Computed values

Q: What does HSE06 give for neutral In on the As site (In_As) (5-fold site) in In3AsSb2 in Cm (24-atom simulation cell)?
A: The density of states within about 0.4 eV of the Fermi level is 0.300 states/eV per atom.

Q: What does r²SCAN+SOC give for fluorite-type platinum dialuminide?
A: The density of states within about 0.4 eV of the Fermi level is 0.378 states/eV per atom.

Q: What does rVV10 give for substitutional Au on the Pt site (Au_Pt) in CoPt3 in Pm-3m (1-in-24 replacement)?
A: The density of states within about 0.4 eV of the Fermi level is 1.300 states/eV per atom, the spin polarisation near the Fermi level is -42.24 % and the largest spin moment on one atom is 1.880 μB.

Task: estimate the r²SCAN result for the neutral Al vacancy (V_Al) in Sc4Cu2GaAl in R-3m (32-atom simulation cell).
Answer: density of states within about 0.4 eV of the Fermi level 0.753 states/eV per atom

Q: What does LDA give for a neutral S vacancy (site 4 of 10) in Ta3NbMoS10 in R3m (45-atom cell)?
A: The density of states within about 0.4 eV of the Fermi level is 0.513 states/eV per atom.

Task: estimate the HSE12s result for substitutional O on the C site (O_C) in Mn3GeC in I4/mcm (1-in-8 replacement) (remark: doubtful: the result may owe much to the strain of another method's geometry).
Answer: density of states within about 0.4 eV of the Fermi level 0.469 states/eV per atom, spin polarisation near the Fermi level -31.82 %, net spin moment of the cell 81.01 μB and largest spin moment on one atom 3.669 μB

Task: estimate the PBEsol result for NbO-type molybdenum mononitride.
Answer: density of states within about 0.4 eV of the Fermi level 0.359 states/eV per atom

Task: estimate the HSE03 result for Ti4GaC2 in Cmcm.
Answer: density of states within about 0.4 eV of the Fermi level 0.401 states/eV per atom

Q: What does r²SCAN give for HfNbPt14 in Cmmm?
A: The density of states within about 0.4 eV of the Fermi level is 0.825 states/eV per atom and the energy of mixing from HfPt7 and NbPt7 in the I4/mmm structure is -0.390 meV/atom.

Q: What does PBEsol give for τ-boride Co20Al3B6?
A: The density of states within about 0.4 eV of the Fermi level is 1.086 states/eV per atom, the spin polarisation near the Fermi level is -42.55 % and the largest spin moment on one atom is 1.140 μB.
When it is measured, the ordered moment is 0.6 μB (for Co, thermomagnetic measurement).

Task: estimate the r²SCAN result for Ta2MnFe in P4/mmm.
Answer: density of states within about 0.4 eV of the Fermi level 0.547 states/eV per atom, spin polarisation near the Fermi level 50.87 % and largest spin moment on one atom 1.510 μB

Q: What does vdW-DF-C09 give for the neutral W vacancy (V_W) (6-fold site) in Nb2WAlC2 in P3m1 (48-atom simulation cell)?
A: The density of states within about 0.4 eV of the Fermi level is 0.348 states/eV per atom.

Task: estimate the PBEsol result for the neutral Cu vacancy (V_Cu) in PtPd4Cu4 in I4/mmm (27-atom simulation cell).
Answer: density of states within about 0.4 eV of the Fermi level 1.058 states/eV per atom

Task: estimate the r²SCAN result for a neutral Ir vacancy (next to 1 Fe, 7 Ir and 4 Ru) in RuFeIr4 in Pmmm (36-atom cell).
Answer: density of states within about 0.4 eV of the Fermi level 0.959 states/eV per atom, spin polarisation near the Fermi level -2.59 % and largest spin moment on one atom 3.118 μB

Task: estimate the PBEsol+U result for TiW2 in I4/mmm.
Answer: density of states within about 0.4 eV of the Fermi level 0.998 states/eV per atom

Q: What does r²SCAN give for PdCuZnAl in P4mm?
A: The density of states within about 0.4 eV of the Fermi level is 0.259 states/eV per atom.